When MoTiZrN3 (space group I4mm, tetragonal) is calculated with MACE-MPA-0 (machine-learned potential) (remark: without LO-TO splitting), the highest-frequency Γ mode without LO–TO splitting is 545 cm⁻¹. We ran DFT-PBEsol on InCuMg5 (space group P4/mmm, tetragonal) (remark: without LO-TO splitting) and found that its highest-frequency Γ mode without LO–TO splitting is 265 cm⁻¹. When Au6TiY (space group Pmm2, orthorhombic) is calculated with SevenNet-l3i5 (machine-learned potential) (remark: without LO-TO splitting), the highest-frequency Γ mode without LO–TO splitting is 156 cm⁻¹. When half-Heusler BiNiY is calculated with optB88-vdW (remark: without LO-TO splitting), the highest-frequency Γ mode without LO–TO splitting is 181 cm⁻¹. When ZnSn2Mg3O6 (space group P4mm, tetragonal) is calculated with MACE-MPA-0+D3(BJ) (machine-learned potential) (remark: without LO-TO splitting), the highest-frequency Γ mode without LO–TO splitting is 652 cm⁻¹. We ran SevenNet-0 (machine-learned potential) on MgCs4As2 (space group R-3m, rhombohedral) (remark: without LO-TO splitting) and found that its highest-frequency Γ mode without LO–TO splitting is 313 cm⁻¹. When Ni2PtSc3 (space group P4/mmm, tetragonal) is calculated with DFT-HSE06 (remark: without LO-TO splitting), the highest-frequency Γ mode without LO–TO splitting is 282 cm⁻¹. We ran SevenNet-l3i5 (machine-learned potential) on SnCuAg2Se4 (space group I-4, tetragonal) (remark: without LO-TO splitting) and found that its highest-frequency Γ mode without LO–TO splitting is 206 cm⁻¹. When GaNiSc (space group P-62m, hexagonal) is calculated with PET-OMat-S (machine-learned potential) (remark: without LO-TO splitting), the highest-frequency Γ mode without LO–TO splitting is 248 cm⁻¹. We ran PET-OMAD-S (machine-learned potential) on Al2ZnLaGe (space group I4mm, tetragonal) (remark: without LO-TO splitting) and found that its highest-frequency Γ mode without LO–TO splitting is 281 cm⁻¹. When HfC (space group Fm-3m) (on the lattice of TiC) is calculated with DFT-r2SCAN (remark: without LO-TO splitting), the highest-frequency Γ mode without LO–TO splitting is 612 cm⁻¹. When Al2CaTe4 (space group P-42m, tetragonal) is calculated with DFT-PBEsol (remark: without LO-TO splitting), the highest-frequency Γ mode without LO–TO splitting is 357 cm⁻¹. When AuCsC2 (space group P42/mmc, tetragonal) is calculated with DFT-HSE06 (remark: without LO-TO splitting), the highest-frequency Γ mode without LO–TO splitting is 2079 cm⁻¹. As measured, AuCsC2 (P4/mmm) has a highest zone-centre phonon of 1993 cm⁻¹ (powder, Raman). We ran rVV10 on ReHfSe3Te (space group P3m1, trigonal) (remark: without LO-TO splitting) and found that its highest-frequency Γ mode without LO–TO splitting is 220 cm⁻¹. When Ca4P2BrCl (space group I-4, tetragonal) is calculated with MACE-MPA-0 (machine-learned potential) (remark: without LO-TO splitting), the highest-frequency Γ mode without LO–TO splitting is 283 cm⁻¹. When AuSrSeF (space group P4/nmm, tetragonal) is calculated with PET-MAD-S 1.6 (machine-learned potential) (remark: without LO-TO splitting), the highest-frequency Γ mode without LO–TO splitting is 281 cm⁻¹. When SnAu2Te3 (space group Cmc21, orthorhombic) is calculated with PET-MAD-S 1.6 (machine-learned potential) (remark: without LO-TO splitting), the highest-frequency Γ mode without LO–TO splitting is 173 cm⁻¹. We ran MACE-MPA-0 (machine-learned potential) on NiPtCo5Fe5 (space group Imm2, orthorhombic) (remark: without LO-TO splitting) and found that its highest-frequency Γ mode without LO–TO splitting is 266 cm⁻¹. When a 2D form of AmOBr (+1.5% biaxial strain in its plane) is calculated with DFT-r2SCAN (remark: doubtful; without LO-TO splitting), the highest-frequency Γ mode without LO–TO splitting is 445 cm⁻¹. We ran PET-MAD-S 1.6 (machine-learned potential) on ZrPo (space group P63/mmc) (remark: without LO-TO splitting) and found that its highest-frequency Γ mode without LO–TO splitting is 147 cm⁻¹. We ran PET-OMAD-S (machine-learned potential) on CdZnHgBeS4 (space group Cm, monoclinic) (remark: without LO-TO splitting) and found that its highest-frequency Γ mode without LO–TO splitting is 522 cm⁻¹. We ran rVV10 on C22H14N2 (space group P21/c, monoclinic) (at 2 GPa) (remark: without LO-TO splitting) and found that its highest-frequency Γ mode without LO–TO splitting is 3428 cm⁻¹. When Al3In2N4Sb (space group Imm2, orthorhombic) is calculated with PET-OMat-S (machine-learned potential) (remark: without LO-TO splitting), the highest-frequency Γ mode without LO–TO splitting is 688 cm⁻¹. We ran MACE-MPA-0 (machine-learned potential) on Ga6Ti5ScLa3 (space group F222, orthorhombic) (remark: without LO-TO splitting) and found that its highest-frequency Γ mode without LO–TO splitting is 190 cm⁻¹. When zinc-blende SiSn (+0.75% biaxial strain in the (111) plane) is calculated with PET-OMat-S (machine-learned potential) (remark: without LO-TO splitting), the highest-frequency Γ mode without LO–TO splitting is 334 cm⁻¹. When Ga2Al2Cr3 (space group Cmmm, orthorhombic) is calculated with PET-OMat-S (machine-learned potential) (remark: without LO-TO splitting), the highest-frequency Γ mode without LO–TO splitting is 382 cm⁻¹. When Ni9GeSb2 (space group P4/mmm) is calculated with DFT-PBEsol (remark: without LO-TO splitting), the highest-frequency Γ mode without LO–TO splitting is 277 cm⁻¹. When W7Nb2 (space group P-3m1, trigonal) is calculated with PET-OMat-S (machine-learned potential) (remark: without LO-TO splitting), the highest-frequency Γ mode without LO–TO splitting is 241 cm⁻¹. When Ca2LaAg2In7 (space group R-3m) is calculated with SevenNet-0 (machine-learned potential) (remark: without LO-TO splitting), the highest-frequency Γ mode without LO–TO splitting is 162 cm⁻¹. We ran DFT-r2SCAN on Cd2UO5 (space group C2/c, monoclinic) (remark: without LO-TO splitting) and found that its highest-frequency Γ mode without LO–TO splitting is 719 cm⁻¹. When Mg2SiGe2 (space group R3m) is calculated with PET-OMAD-S (machine-learned potential) (remark: without LO-TO splitting), the highest-frequency Γ mode without LO–TO splitting is 394 cm⁻¹. When SnZnTl2Se4 (space group I-42m, tetragonal) is calculated with DFT-PBEsol (remark: without LO-TO splitting), the highest-frequency Γ mode without LO–TO splitting is 243 cm⁻¹.